Computed values

With DFT-LDA, we obtain for HfSnO4 (Cmmm) a mean atomic volume of 12.2 Å³ per atom.

Calculations on Chevrel phase Mo6CaS8 (+1.6% uniaxial strain parallel to [0001]) with PET-OMat-S (machine-learned potential) yield a mean atomic volume of 18.8 Å³ per atom.

With revPBE, we obtain for an ultrathin sheet of ReSSe a density of states within about 0.2 eV of the Fermi energy of 0.543 states/eV per atom.

Calculations on InSbSeTe2 (R3m, #160) with r2SCAN+rVV10+SOC yield a mean atomic volume of 30.2 Å³ per atom.

Calculations on Sn2OF2 (C2/m, #12) (-2.25% uniaxial strain parallel to [001]) with rev-vdW-DF2 yield a unit-cell parameter a of 9.336 Å, a b-axis lattice constant of 7.939 Å, a lattice parameter c of 5.063 Å, a ρ of 5.205 g/cc, a mean nearest-neighbour (NN) spacing of 2.133 Å and a minimum first-shell coordination distance d_min of O of 2.076 Å. Experiment gives Sn2OF2 (C2/m) a = 9.296, b = 8.076, c = 5.074 Å (diffraction structure determination, on the paper's own axes). Experiment gives unstrained Sn2OF2 (C2/m) a density of 5.11 g/cm³ (single crystal, measured density).

With PET-MAD-S 1.6 (machine-learned potential), we obtain for Zr3Nb3C2N4 (P4mm, #99) ((001) biaxial strain, ε = +1.5%) a mean atomic volume of 12.0 Å³ per atom.

With GGA-PBE, we obtain for cubic perovskite rubidium trifluorozincate (remark: doubtful) a harmonic mean of the directional hole effective masses of 1.326 m₀.

Calculations on an ultrathin sheet of Mo2S3Te (biaxially strained in plane by -1.5%) with GGA-PBE yield a harmonic mean of the directional hole effective masses of 3.984 m₀.

With WC, we obtain for manganese monotelluride (R-3m, #166) a density of states within about 0.4 eV of the Fermi energy of 0.269 states/eV per atom and a maximum atom-resolved spin moment of 4.024 μ_B. Measurements on MnTe (NiAs type, P63/mmc) find an ordered moment of 5 μB (for Mn).

With HSE06 hybrid DFT, we obtain for HfZrSn2S4Se4 (P3m1, #156) a calculated direct band gap of 1.682 eV.

With SCAN, we obtain for InGaPSb (P3m1, #156) a calculated bandgap energy of 0.17 eV.

With GGA-PBEsol, we obtain for CaAl2ZrO6 (R32, #155) a mean atomic volume of 9.8 Å³ per atom.